GaPO4 (Imma) | r²SCAN | clamped-ion dielectric permittivity ε(∞): 2.78 | lowest optical phonon frequency: 85 cm⁻¹ | top of the phonon spectrum at Γ with the LO–TO correction applied: 1289 cm⁻¹ | inverse effective dielectric constant (1/ε∞ − 1/ε_0): 0.214 [lab value: GaPO4 (P3121): electronic permittivity = 2.57 (optical)]
Li2TiGeO5 (Pmn21) | r²SCAN | clamped-ion dielectric permittivity ε(∞): 3.50 | lowest optical phonon frequency: 96 cm⁻¹ | top of the phonon spectrum at Γ with the LO–TO correction applied: 931 cm⁻¹ | inverse effective dielectric constant (1/ε∞ − 1/ε_0): 0.209
ErPO4 (I41/amd) | r²SCAN | clamped-ion dielectric permittivity ε(∞): 3.12 | lowest optical phonon frequency: 119 cm⁻¹ | top of the phonon spectrum at Γ with the LO–TO correction applied: 1192 cm⁻¹ | width of the range with a negative dielectric constant within the 770–1250 cm⁻¹ window: 60 cm⁻¹
La2NSeF (P3m1) | r²SCAN | clamped-ion dielectric permittivity ε(∞): 5.79 | lowest zone-center optical phonon frequency: 89 cm⁻¹ | top of the phonon spectrum at Γ with the LO–TO correction applied: 592 cm⁻¹